Q: What does r²SCAN give for a (11-20) slab of hexagonal La<sub>3</sub>CuSnS<sub>7</sub> [P6<sub>3</sub>] (La-terminated, with La and 2 S beneath)?
A: The filled surface states above valence top is 0.42 eV, the empty surface states below conduction bottom is 0.46 eV and the tensile surface stress averaged over directions is 0.4 N/m.

Task: estimate the r2SCAN with HSE06 band edges result for the point defect Tm<sub>Zn</sub> in chalcopyrite-type zinc silicon phosphide (at the chemical potential limit most favorable to the defect).
Answer: formation energy with Fermi level at valence band top (charge +1) 1.08 eV, formation energy with Fermi level at valence band top (charge 0) 2.97 eV and formation energy with Fermi level at valence band top (charge -1) 5.37 eV

Q: What does r2SCAN+U give for the (001) surface of Ni2V2O7 [P21/c] (ending in O (out of NiVO) over half a plane of O, NiV (out of NiVO) and O)?
A: The filled surface states above valence top is 0.47 eV and the tensile surface stress averaged over directions is 0.6 N/m.

Task: estimate the r2SCAN with HSE06 band edges result for geikielite (magnesium titanate) (remark: only lower bounds).
Answer: p type limit above valence band 2.11 eV and n type limit below conduction band 0.26 eV

Task: estimate the r²SCAN result for a (-112) slab of triclinic Hf<sub>3</sub>TiO<sub>8</sub> [P-1] (terminated by 2 O, with 3 O beneath, from the bulk band edges).
Answer: ionization potential 7.23 eV

Task: estimate the r2SCAN+rVV10 result for trigonal In<sub>2</sub>SeS<sub>2</sub> [P-3m1].
Answer: exfoliation energy 16.5 meV/Å², exfoliation energy 42 meV/atom, exfoliation energy from a better stacking 17.5 meV/Å² and layer ionisation energy 6.91 eV

In the lab, ZnC4N2S4O8F12 (P21/c) shows a volume of 13.41 Å³/atom (153 K, diffraction).
Q: What does r2SCAN+rVV10 give for ZnC4N2S4O8F12 [P21/c]?
A: The volume is 12.3 Å³ per atom.

Task: estimate the r²SCAN result for N on O's site next to Nb on Zr's site in monoclinic ZrO2 [P21/c] (remark: N_O–Nb_Zr(+5) may not be converged).
Answer: binding energy (positive if they attract) (N_O(+4) + Nb_Zr(+1) → N_O–Nb_Zr(+5)) -0.53 eV